VCoSi [Amm2] by GGA-PBEsol -> longest distance from Co to its first shell of neighbours 2.716 Å
CuAlW$_2$O$_8$ [#3] by SevenNet-0 (machine-learned potential) (remark: without LO-TO splitting) -> top optical phonon 802 cm-1
InSbCl3I3 [P3] by PBE+D3(BJ) -> shear modulus (Hill average) 5.95 GPa, Young's modulus (Hill average) 15.20 GPa, elastic constant C11 30.57 GPa, elastic constant C12 10.13 GPa, elastic constant C13 3.52 GPa
spinel FeCr$_2$S$_4$ by GGA-PBEsol -> density of states within about 0.4 eV of the Fermi level 0.520 states/eV per atom, spin polarisation near the Fermi level 77.91 %, largest spin moment on one atom 2.663 μB; vs lab value: ordered moment = 4.2 μB (powder, for Fe, neutron diffraction)
PbSi$_2$ [#156] by GGA-PBEsol -> density of states within about 0.2 eV of the Fermi level 0.114 states/eV per atom, shear modulus (Hill average) 32.06 GPa, Young's modulus (Hill average) 81.01 GPa, elastic constant C11 102.3 GPa, elastic constant C12 36.96 GPa, elastic constant C13 30.05 GPa
SnGeHf$_2$O$_6$, 2D sheet by r²SCAN -> lattice constant a 5.325 Å, mean distance to the nearest neighbour 2.043 Å, height between the outermost atoms 4.247 Å, shortest distance from Ge to its first shell of neighbours 1.986 Å, longest distance from Ge to its first shell of neighbours 1.986 Å
Pb$_2$ZrTiO$_6$ [#99], (001) plane strained biaxially by -0.5% by DFT-LDA -> strain normal to the (001) plane 0.707 %
3R-CuInO$_2$, (10-10) plane strained biaxially by +1% by DFT-LDA -> energy relative to the unstrained cell 2.301 meV/atom, mean in-plane stress, positive in tension 2.699 GPa
tetragonal perovskite PbTiO$_3$, -2.25% uniaxial deformation along [001], cell otherwise fixed by GGA-PBE -> static permittivity 36; vs lab value: unstrained PbTiO3 (perovskite, P4mm): static permittivity = 200 (approximate value)
RuCoSi4 [R-3m], at 10 GPa by GGA-PBE -> density of states within about 0.2 eV of the Fermi level 0.299 states/eV per atom
LaPb$_2$NbO$_6$ [#38] by GGA-PBE (remark: doubtful) -> hole mass (harmonic mean over directions) 1.039 m_e
CuPt-ordered GaP$_{0.5}$As$_{0.5}$, +1.5% strain applied along the [0001] axis by GGA-PBE -> lowest optical phonon at the zone centre (negative if imaginary) 70.96 cm⁻¹
GeC [#156], (0001) plane strained biaxially by -1.5% by r²SCAN -> lowest optical phonon at the zone centre (negative if imaginary) 106.3 cm⁻¹
Ti$_6$AlSiC$_4$ [#187], (0001) plane strained biaxially by +1% by GGA-PBEsol -> lattice constant a 3.078 Å, lattice constant c 17.92 Å, density 4.409 g/cm³, mean distance to the nearest neighbour 2.210 Å, shortest distance from Si to its first shell of neighbours 2.688 Å, longest distance from Si to its first shell of neighbours 2.688 Å; vs lab value: unstrained Ti3Si0.5Al0.5C2 (alloy, P63/mmc): density = 4.35 g/cm³ (polycrystal, 298 K)
NiRh4Al5 [P4/m] by PW91 -> computed band gap 0.0 eV
IrNiCu$_2$ [#8] by SevenNet-0 (machine-learned potential) -> energy of formation 0.1 eV/atom
TmFePd$_3$C [#62] by GGA-PBE -> energy of formation -0.2 eV/atom
Cs2SnI6 [Fm-3m] by r²SCAN -> volume 46 Å³/atom; vs lab value: volume = 43.67 Å³/atom (293 K, diffraction)
tetradymite-type Sb$_2$SeTe$_2$, (0001) plane strained biaxially by +0.75% by PBE+D3(BJ) -> volume 30 Å³/atom; vs lab value: unstrained Sb2SeTe2 (R-3m): volume = 30.32 Å³/atom (302 K, diffraction)
Mg6AlSn [P-6m2], +2.25% biaxial strain in the (11-20) plane by DFT-LDA -> density of states within about 0.2 eV of the Fermi level 0.371 states/eV per atom
ordered W$_{0.5}$Mo$_{0.5}$Te$_2$ [#187] by rev-vdW-DF2 (remark: doubtful) -> hole mass (harmonic mean over directions) 1.446 m_e
Sn2GaNbO6 [P4/mmm] by GGA-PBEsol -> energy of formation -1.8 eV/atom
GeTiO$_3$ [#99] by revPBE+U (remark: without LO-TO splitting) -> top optical phonon 852 cm-1
In3Ga2AlN6 [P3m1] by revPBE+D3(BJ) -> computed band gap 0.2 eV